Computed values

- trigonal NbSnHf₂Se₈ (space group P3m1): r²SCAN+rVV10 calculated band gap 0.00 eV
- monoclinic PtPdBa₂Te₂ (space group Pc): HISS hole mass (harmonic mean over directions) 0.248 m_e, energy of mixing from BaPdTe and BaPtTe in the I41md structure 0.766 meV/atom
- hexagonal zirconium disilicide (space group P6/mmm): LDA density of states within about 0.2 eV of the Fermi level 0.523 states/eV per atom, mean Fermi velocity 7.244 10⁵ m/s
- tetragonal AlGaPSb (space group P4̄m2), at 6 GPa: PET-MAD-S 1.6+D3(BJ) (machine-learned potential) volume 22.3 Å³ per atom
- tetragonal dihafnium silicide (space group I4/mcm), -1% uniaxial strain along [110]: r2SCAN mean transverse strain 0.227 %
- tetragonal ScZn₂LiO₄ (space group I4̄2m): r²SCAN+D3(BJ) (remark: without LO-TO splitting) highest zone-center phonon frequency 625 cm⁻¹
- tetragonal In₂Ru₂YC (space group P4/mmm): WC density of states within about 0.2 eV of the Fermi level 0.549 states/eV per atom
- CrS2 (space group P-3m1): r²SCAN+rVV10 net magnetic moment 0.71 μB per atom
- tetragonal AlScN₂ (space group P4̄m2), at 1.5 GPa: PBEsol lowest optical phonon at the zone centre (negative if imaginary) 268.3 cm⁻¹, mean lattice thermal conductivity at 300 K 84.79 W/(m K), lattice thermal conductivity across the c axis at 300 K 98.97 W/(m K), lattice thermal conductivity along the c axis at 300 K 56.42 W/(m K), mean lattice thermal conductivity at 300 K with a single isotope of each element 84.85 W/(m K)
- tetragonal In₃AgAs₂Te₂ (space group P4̄m2): PBEsol volume 30.6 Å³ per atom
- tetragonal BiNd₂O₂ (space group I4/mmm): PBEsol density 8.361 g/cm³, mean distance to the nearest neighbour 2.538 Å, lattice constant a 3.927 Å, mean distance from the Nd site to its 4 nearest neighbours 2.278 Å [expt.: a = 3.993 Å (powder)]
- tetragonal PbLiNaGeS₄ (space group I4̄): mBEEF formation energy -0.88 eV per atom
- monoclinic SnAuAg₄ (space group C2): r²SCAN+SOC volume 18.2 Å³ per atom
- InScAl3N5 (space group R3m), -1.2% uniaxial strain along [0001]: PBEsol static dielectric constant 10.6
- tetragonal TlNa₂PO₄ (space group I4̄2m): MACE-MPA-0 (machine-learned potential) (remark: doubtful: the cell is unstable against strain in DFT) shear modulus (Hill average) 12.45 GPa, Young's modulus (Hill average) 34.38 GPa, elastic constant C11 90.62 GPa, elastic constant C12 26.98 GPa, elastic constant C13 41.44 GPa, elastic constant C33 48.10 GPa
- rhombohedral ErRbTe₂ (space group R3̄m): PBEsol mean Fermi velocity 0.534 10⁵ m/s, spin polarisation near the Fermi level -86.77 %, largest spin moment on one atom 2.659 μB
- triclinic GaAlZnSe₂STe (space group P1): PET-MAD-S 1.6 (machine-learned potential) (remark: without LO-TO splitting) highest zone-center phonon frequency 397 cm⁻¹
- rhombohedral TiLa₂CaO₆ (space group R3̄): PBEsol formation energy -3.34 eV per atom
- tetragonal TiAg₂BeS₄ (space group I4̄2m), -3% uniaxial strain along [100]: PBEsol volume 19.4 Å³ per atom
- chalcostibite copper antimony disulfide, +0.5% uniaxial strain along [001]: PBEsol (remark: without LO-TO splitting) highest zone-center phonon frequency 342 cm⁻¹ [expt.: CuSbS2 (chalcostibite, Pnma): highest zone-centre phonon = 335 cm⁻¹ (film, Raman)]
- orthorhombic Pd₂Co₂Sr₃BaN₂ (space group Fmmm), +0.5% biaxial strain in the (010) plane: HSE06 calculated band gap 0.00 eV
- tetragonal zirconia (space group P4₂/nmc), +1% biaxial strain in the (100) plane: WC volume 11.2 Å³ per atom [expt.: unstrained ZrO2 (P42/nmc): volume = 11.16 Å³/atom (diffraction)]
- monoclinic AlAg₆ (space group C2/m): r²SCAN+SOC density of states within about 0.2 eV of the Fermi level 0.273 states/eV per atom
- tetragonal Bi₂Ru₂ZrHf (space group P4̄m2): HSE06 (remark: without LO-TO splitting) highest zone-center phonon frequency 194 cm⁻¹
- cubic GaAuZr (space group F4̄3m), +1.5% uniaxial strain along [001], other dimensions held: HSE06 calculated band gap 0.87 eV
- tetragonal CuAuZr₂ (space group P4/mmm): PBEsol bulk modulus 140 GPa
- tetragonal Zn₂HgMgSe₄ (space group P4̄m2): r²SCAN+SOC calculated band gap 1.11 eV
- rhombohedral CsCa₂NaCl₆ (space group R3): PBEsol (remark: without LO-TO splitting) highest zone-center phonon frequency 262 cm⁻¹
- Sn2Ge7CSi2 (space group P1): SevenNet-0 (machine-learned potential) elastic Debye temperature 213.1 K
- K2MnI5Br (space group I4mm): PBEsol density of states within about 0.2 eV of the Fermi level 0.273 states/eV per atom, spin polarisation near the Fermi level 22.58 %, largest spin moment on one atom 3.162 μB
- monoclinic Rb₅Cs₃Te₄ (space group Pm): WC (remark: doubtful: it includes the strain energy of another functional's geometry) formation energy -0.99 eV per atom
- YSc2GaN4 (space group Cmmm), -2.4% biaxial strain in the (001) plane, other dimensions held: PET-OMat-S (machine-learned potential) (remark: without LO-TO splitting) highest zone-center phonon frequency 633 cm⁻¹